Crystal; Symmetry; Theory; Calculated E_gap [eV]; experimental value
pyrochlore Bi₂Ir₂O₇; -; r2SCAN; 0.00; band gap = 0 eV (a metal, no gap)
SnGe6Si; P-42m; HSE06; 0.44; -
O₃₂PdSn₈Zn₁₅; C2/m; DD-r2SCANH with spin-orbit coupling; 2.51; -
α-HfIN; -; HSE06; 2.60; -
O₉ScTa₃; Pmc2₁; HSE06; 5.01; -
Bi7RuO8(NO3)8; Cm; HSE06; 2.82; -
CaC2-type BaO₂; -; HSE06; 3.72; -
MgSeO₄·2H₂O; R3; HSE06; 6.03; -
Br₃₂Ca₁₆Cs₁₅I₁₆Pd; Cm; r2SCAN0; 3.87; -
Al₂GaO₁₀Sc₃Zn; Cm; HSE06; 4.66; -
La₃N₁₁Si₆; P4bm; HSE06; 4.28; -
BiO₆ScSr₂; P2₁/c; HSE06; 3.87; -
F₆GeZn; R3̄; HSE06; 7.27; -
GaIn₂N₃; Cmc2₁; G0W0 with spin-orbit coupling; 1.32; -
TiSn4O10; P-1; HSE06; 3.70; -
As₂CdN₂Th₂Zn; P4/nmm; HSE06; 0.93; -